Calculations on Ni$_{2}$AuCu$_{3}$ in P4/mmm with hybrid DFT (HSE06) yield a density of states N(E) averaged over approximately E$_{F}$ ± 0.2 eV of 0.244 states/eV per atom, a G$_{H}$ of 45.39 GPa, a Hill Young's modulus E$_{H}$ of 124.1 GPa, a c$_{11}$ of 168.1 GPa, a c$_{12}$ of 153.8 GPa and a c$_{13}$ of 143.9 GPa.

Calculations on Rh2PdZn3 in P4/mmm with MACE-MPA-0 (machine-learned potential) yield a formation energy from the elements of -0.5 eV/atom.

Calculations on HfPdSi in C2/m with DFT (r2SCAN) yield a transverse acoustic velocity v$_{T}$ in polycrystalline form of 2.845 km/s and a θ$_{D}$ from elastic constants of 374.4 K.

Calculations on ScPt$_{2}$Zn in I4/mmm with PET-MAD-S 1.6 (machine-learned potential) yield a G$_{H}$ of 60.26 GPa, a Hill Young's modulus E$_{H}$ of 160.7 GPa, a c$_{11}$ of 208.3 GPa, a c$_{12}$ of 134.6 GPa, a c$_{13}$ of 129.8 GPa and a c$_{33}$ of 241.7 GPa.

With hybrid DFT (HSE06), we obtain for Ta2WMo2C5 in P3m1 (remark: doubtful: it includes the strain energy of another functional's geometry) a formation energy from the elements of -0.2 eV/atom.

With hybrid DFT (HSE06), we obtain for BeCd2ZnSe4 in R3m (on the lattice of BeCd2ZnS4) a calculated direct gap E$_{g}$,dir of 2.226 eV.

Calculations on Cu$_{2}$CrS$_{4}$ in P$\bar{4}$2m ((001) in-plane biaxial strain of -1%) with rVV10 yield a frequency of the lowest Γ-point optical mode (negative values denote imaginary frequencies) of 90.14 1/cm.

Calculations on Sr3Lu2O5Te in P4/mmm (on the lattice of Sr3Sc2O5Te) with DFT-PBEsol yield a median optical excitation energy of 6.412 eV.

Calculations on rhombohedral Bi ((11$\bar{2}$0) in-plane biaxial strain of +1.6%) with DFT-PBEsol yield a volume per atom of 35 Å^3/atom. In the lab, unstrained Bi (R-3m) shows a volume of 35.07 Å³/atom (78 K, diffraction).

Calculations on Cs$_{4}$Sn$_{3}$PbSb$_{4}$ in P3m1 (-2.4% biaxial (10$\bar{1}$0) strain at constant perpendicular cell length) with evGW@r2SCAN yield a calculated band gap of 0.3 eV.

With hybrid DFT (HSE06), we obtain for NaAgPtBr6 in P312 a calculated direct gap E$_{g}$,dir of 2.124 eV.

With revPBE0, we obtain for Ni$_{2}$Ge$_{3}$O$_{8}$ in C2/m a largest local magnetic moment (spin contribution) of 1.750 μ_B.

With DFT (LDA), we obtain for CoPdP in P4/nmm a frequency of the lowest Γ-point optical mode (negative values denote imaginary frequencies) of 87.28 1/cm.

Calculations on In3GaB2P6 in P3m1 with PET-OMat-S+D3(BJ) (machine-learned potential) yield a bulk elastic modulus of 85 GPa.

Calculations on GeCu$_{2}$O$_{4}$ in C2/c with r2SCAN+D3(BJ) yield a net spin moment of 0.0 Bohr magnetons per atom.

Calculations on Hf$_{4}$AuSiC$_{2}$ in P$\bar{6}$m2 with PET-MAD-S 1.6 (machine-learned potential) yield a G$_{H}$ of 72.85 GPa, a Hill Young's modulus E$_{H}$ of 188.7 GPa, a c$_{11}$ of 258.3 GPa, a c$_{12}$ of 90.23 GPa, a c$_{13}$ of 119.5 GPa and a c$_{33}$ of 207.6 GPa.

With DFT (r2SCAN), we obtain for LaZn$_{2}$Ga$_{3}$ in P6/mmm a density of states N(E) averaged over approximately E$_{F}$ ± 0.2 eV of 0.386 states/eV per atom, a direction-averaged ω$_{p}$ of 6.213 eV, a basal-plane Drude plasma energy ħω_p of 6.329 eV, a c-axis Drude plasma frequency of 5.973 eV, a ρ × λ (directional average) of 11.85 10⁻¹⁶ Ω m² and a basal-plane resistivity scaling figure of merit (ρ$_{0λ}$) of 11.49 10⁻¹⁶ Ω m².

With DFT (LDA), we obtain for GaGeO$_{3}$ in P$\bar{3}$1m a calculated direct gap E$_{g}$,dir of 2.733 eV.

With DFT (r2SCAN), we obtain for SnSi$_{7}$ in Pmm2 (external pressure of 0.5 GPa) a maximum distance from Sn to its first-shell neighbors of 2.563 Å and a ΔV/V of -0.563 %.

With DFT-PBEsol, we obtain for CsBa2O6I in R3 (remark: doubtful) a m$_{e}$* of 0.62 mₑ.

With hybrid DFT (HSE06), we obtain for LaBiAl$_{2}$O$_{6}$ in I4mm a calculated band gap of 4.3 eV.

Calculations on Ni$_{2}$AuIn in P4/mmm with DFT (r2SCAN) yield a bulk elastic modulus of 164 GPa.

With SCAN+rVV10, we obtain for CaAg$_{2}$S$_{2}$ in P$\bar{3}$m1 a volume per atom of 20 Å^3/atom.

With PET-OMat-S (machine-learned potential), we obtain for FeTaF6 in Fm-3m a G$_{H}$ of 22.69 GPa, a Hill Young's modulus E$_{H}$ of 61.91 GPa, a c$_{11}$ of 176.1 GPa, a c$_{12}$ of 25.95 GPa, a c$_{44}$ of 7.07 GPa and a Poisson's ratio (Voigt–Reuss–Hill average) of 0.364.

With DFT-PBEsol, we obtain for TaWAu$_{8}$ in Cmmm a density of states N(E) averaged over approximately E$_{F}$ ± 0.2 eV of 0.442 states/eV per atom, a G$_{H}$ of 49.10 GPa, a Hill Young's modulus E$_{H}$ of 135.9 GPa, a Poisson's ratio (Voigt–Reuss–Hill average) of 0.384, a polycrystalline longitudinal sound velocity of 3.682 km/s and a transverse acoustic velocity v$_{T}$ in polycrystalline form of 1.600 km/s.

With LAK, we obtain for ScCu4In in F-43m a calculated band gap of 0.0 eV.

With rVV10, we obtain for SnGeSe4 in C2/m a frequency of the lowest Γ-point optical mode (negative values denote imaginary frequencies) of 54.49 1/cm.

Calculations on gamma-H4NBr in P4/nmm (+1.5% uniaxial strain along [100], other dimensions held) with r2SCAN+D3(BJ) yield a frequency of the lowest Γ-point optical mode (negative values denote imaginary frequencies) of 71.33 1/cm.

Calculations on Sc$_{2}$SiGeSe$_{6}$ in R3 ((0001) in-plane biaxial strain of -1.5%) with r2SCAN+D3(BJ) (remark: without LO-TO splitting) yield a highest phonon wavenumber at q = 0 (without LO–TO splitting) of 468 1/cm.

With hybrid DFT (HSE06), we obtain for SnMoS4 in Cm (+3% biaxial strain in the (100) plane) a calculated band gap of 0.0 eV.

With DFT (LDA), we obtain for Cd$_{2}$Hg$_{3}$Se$_{5}$ in R3m a volume per atom of 28 Å^3/atom.

Calculations on SiC in P3m1 (+3% uniaxial strain along [11-20]) with hybrid DFT (HSE06) yield a frequency of the lowest Γ-point optical mode (negative values denote imaginary frequencies) of 168.6 1/cm.